Calculated properties

- In (space group I4/mmm): r2SCAN volume 26.3 Å³ per atom [observed: volume 25.49 Å³/atom (diffraction)]
- lutetium tantalate (space group Cmc21): HSE06 volume 13.1 Å³ per atom [observed: LuTaO4 (P2/c): volume 11.92 Å³/atom (diffraction)]
- AuBSe2 (space group I-42d): MACE-MPA-0 (machine-learned potential) volume 19.7 Å³ per atom
- P2Rh2Sr (space group P3221): HSE06 volume 18.2 Å³ per atom